Computed values

DFT-r2SCAN run on LaFeAl2O6 in Fm-3m (remark: not the ground state) finished: volume per atom = 10.2 Å3/atom
DFT-PBE run on PbSi4C5 in R3m (remark: doubtful) finished: mean electronic dielectric constant ε∞ = 8.514
DFT-PBEsol run on yttrium gallium aluminum oxide (Y₂GaAlO₆) in P6̄m2, no. 187 finished: electron band mass = 0.44 mₑ
GLLB-SC run on tin zirconium selenide (SnZrSe₄) in I4̄, no. 82, +3% biaxial strain in the (001) plane finished: theoretical smallest direct gap = 2.259 eV
rev-vdW-DF2 run on HfWN2 in Cm finished: volume per atom = 10.9 Å3/atom
DFT (LDA) run on SnSi₂Ge₃ in P3m1, no. 156, +2% biaxial strain in the (0001) plane finished: mean density of states in a window of roughly ±0.2 eV centred on EF = 0.044 states/eV per atom
PBE+D2 run on germanium finished: volume per atom = 22.4 Å3/atom [measured: volume = 22.64 Å³/atom (298 K, diffraction)]
DFT-r2SCAN run on tungsten molybdenum telluride (WMoTe₄) in P6̄m2, no. 187, +1.5% biaxial strain in the (0001) plane finished: theoretical smallest direct gap = 0.871 eV
DFT-HSE06 run on calcium cadmium chloride (CaCdCl₄), freestanding sheet, +3% uniaxial strain in its plane, at right angles to a shortest lattice vector finished: ionisation energy = 8.96 eV
DFT (LDA) run on Cd2Zn3S3Se2 in R3m, +0.8% biaxial strain in the (0001) plane finished: theoretical smallest direct gap = 1.057 eV
DFT-PBE run on NaCo5O3F5 in Cm, +1.5% uniaxial strain along [010] (remark: not the ground state) finished: largest single-site spin moment (m_max) = 2.476 μB, total energy per atom referenced to zero strain = 0.645 meV per atom, σ (uniaxial, tension positive) = 1.144 GPa
DFT-PBE run on HfCu₅ intermetallic in F4̄3m, no. 216, at 10 GPa finished: a-axis length = 6.751 angstrom, theoretical density = 10.71 g/cm³, mean nearest-neighbor separation = 2.516 angstrom
DFT-PBEsol run on tin(IV) oxide in P4₂/mnm, no. 136, on the lattice of TiO2 finished: mean nearest-neighbor separation = 1.951 angstrom, mean distance between the tin site and the 6 closest atoms = 1.958 angstrom
DFT-r2SCAN run on iridium finished: theoretical density = 22.33 g/cm³, a-axis length = 3.852 angstrom [measured: density = 22.5 g/cm³ (cubic), a = 3.839 Å (fcc, synthetic)]
SevenNet-0 (machine-learned potential) run on thallium indium nitride (TlIn₃N₄) in P3m1, no. 156 finished: volume per atom = 16.6 Å3/atom
DFT-PBE run on mercury zinc telluride (Hg₂ZnTe₃) in C2, no. 5, -0.5% uniaxial strain along [100] finished: a-axis length = 7.480 angstrom, lattice parameter b = 4.938 angstrom, c-axis lattice parameter = 10.38 angstrom, theoretical density = 7.380 g/cm³, mean nearest-neighbor separation = 2.709 angstrom, distance from tellurium to the closest atom in its first coordination shell = 2.684 angstrom
DFT-PBEsol run on Zr3Al in P63/mmc finished: volume per atom = 20.4 Å3/atom [measured: Zr3Al (Pm-3m): volume = 21.18 Å³/atom (diffraction)]
DFT-PBE run on Ge₃C in Cm, no. 8 finished: frequency of the lowest Γ-point optical mode (negative values denote imaginary frequencies) = 59.01 cm^-1
LAK run on TiMo4Cr3N8 in P3m1, at 4 GPa finished: mean density of states in a window of roughly ±0.4 eV centred on EF = 0.521 states/eV per atom
DFT-PBE run on GaIn4P5 in Imm2, at 0.5 GPa finished: volume per atom = 25.2 Å3/atom
DFT-r2SCAN run on nickel zirconium niobium oxide (NiZrNb₂O₈) in P2, no. 3 finished: theoretical gap between occupied and unoccupied bands at the sampled k-points (may overestimate the band gap, reported as 0 below 0.1 eV) = 2.35 eV
PET-OMAD-S (machine-learned potential) run on GaAlNSb in Pmm2, no. 25 finished: G_VRH = 33.42 GPa, Young's modulus E in the Hill approximation = 87.47 GPa, Poisson's ratio (Voigt–Reuss–Hill average) = 0.308, longitudinal wave speed cL in a polycrystal = 4.774 km s⁻¹, transverse acoustic velocity vT in polycrystalline form = 2.512 km s⁻¹, Debye temperature from elastic constants = 317.8 K
PBEsol+D3 run on magnesium cadmium zinc oxide (MgCdZn₂O₄) in P1, no. 1 finished: formation energy = -1.77 eV per atom
EAM (force field) run on FeAu₃ intermetallic in Pm3̄m, no. 221 (remark: not the ground state) finished: bulk modulus B0 = 181 GPa